Calculated properties

Crystal, Symmetry, System, Theory, Remark, Calculated energy gap [eV], measured
selenium, No. 55, -, HSE06, -, 0.00, Se (P3121): band gap = 1.85 eV
CdSn3O4, P4mm, -, PBE+D3, -, 0.35, -
Mg2HgS3, No. 186, -, PBE0@PBE, -, 2.73, -
Hg4RbAs3, No. 123, in the unit cell of CsHg4As3, PBEsol, doubtful: it relaxed to a cell whose proportions differ from the given one's by over 8%, 0.00, -
cubic cesium lead bromide, No. 221, uniaxial strain ∥ [110]: -1%, GW (G₀W₀@PBE), -, 2.38, -
MoTi2Hf3N6, No. 6, -, WC, -, 0.00, -
TaAuLiCl6, No. 146, P = 1 GPa, rev-vdW-DF2, -, 0.00, -
NbW3Se8, Imm2, -4.5% uniaxial strain along [001], r²SCAN, -, 0.00, -
rock salt yttrium monoselenide, No. 225, P = 4 GPa, LDA (VWN), -, 0.00, "YSe (Fm-3m) at ambient pressure: band gap = 0 eV (a metal, no gap)"
Si2CO6, No. 5, -0.5% (001) biaxial strain, PBE0@PBE, -, 9.25, -
SnPbPd5, No. 160, -, LAK, -, 0.00, -
NbScBa2O6, No. 123, -, PBEsol, -, 0.50, -
FeCuBaYO5, No. 99, "-1.5% (001) biaxial strain, out-of-plane dimension fixed", PBE, -, 0.00, -
MgY2Te4, P-6m2, -, HSE06, -, 1.73, -
NbN, I41md, -, LDA, -, 0.19, "NbN (Fm-3m): band gap = 0 eV (a metal, no gap)"
Ba2OFCl, No. 67, -, HSE06@PBE, -, 4.56, -